Calculated properties

We ran PBEsol on the titanium bismuth iron oxide TiBiFe2O6 (R3, rhombohedral) (under biaxial strain of +1% in the (0001) plane) and found that its strain normal to the (0001) plane is -1.252 %. We ran PBE on GaAlN2 (P3m1) (-1.5% biaxial strain in the (0001) plane) and found that its energy relative to the unstrained cell is 7.048 meV/atom and its mean in-plane stress, positive in tension is -6.752 GPa. When the tungsten molybdenum oxide WMoO6 (P4/n, tetragonal) (under uniaxial strain of -2% in the [100] direction) is calculated with PET-OMat-S (machine-learned potential), the volume is 13.9 Å³/atom. When NaI (Fm-3m) is calculated with PBEsol, the volume is 32.8 Å³/atom. When it is measured, the volume is 33.90 Å³/atom (diffraction).